According to DFT (PBEsol), the (010) facet of Nb2O5 [Pmmn] (thickness t = 6.4 Å) has an ionization energy of 5.81 eV. In the lab, Nb2O5 (phase not stated) shows an ionisation energy of 7.79 eV.
According to DFT (PBEsol), a germanium-on-silicon substitution (Ge_{Si}) (7-fold site) in TiNiSi4 [R-3m] (1 in every 16 substituted) has a lattice constant a of 3.650 Å, a lattice constant c of 22.70 Å, a mean distance from the doped site to its 7 nearest neighbours of 2.518 Å and a change in volume per atom of 0.626 %.
At the DFT-LDA level, a bromine-on-sulfur substitution (Br_{S}) in zinc-blende ZnS (1 in every 16 substituted) (remark: doubtful) shows a substitution energy of 1.98 eV.
At the DFT-LDA level, the (111) facet of VAg3 [Pm-3m] (thickness t = 4.8 Å) shows a density of states within about 0.2 eV of the Fermi level of 1.207 states/eV per atom, a spin polarisation near the Fermi level of 72.79 % and a largest spin moment on one atom of 2.959 μB.
According to LAK, an atomically thin sheet of HfS2 has an ionization energy of 6.89 eV.
According to DFT (PBE), In5P2As3 [R3m] has a formation energy of -0.23 eV per atom.
According to revPBE, a film with its surfaces parallel to the (010) planes of Zr3RuW2Si3 (t_film ≈ 12 Å, surface ∥ parent {10-10}_hex, Ti replacing the outermost Si) has a density of states within about 0.2 eV of the Fermi level of 0.883 states/eV per atom.
At the PET-OMAD-S (machine-learned potential) level, the (100) surface of In5As3Sb2 [I-4m2] (6.7 Å film) shows a surface energy of 0.49 J/m².
At the DFT-LDA level, BaAu5 [P6/mmm] shows a formation energy of -0.24 eV per atom.
At the DFT (PBE) level, an atomically thin sheet of TaAsCl [R3m] (2 monolayers) (remark: doubtful) shows a work function of 4.90 eV.
According to DFT (PBE), rock-salt ScSb [Fm-3m] has a volume of 25.4 Å³ per atom. Experiment gives ScSb (Fm-3m) a volume of 24.87 Å³/atom (diffraction).
According to PET-MAD-S 1.6 (machine-learned potential), Ga5N4As [Cm] has a volume of 13.1 Å³ per atom.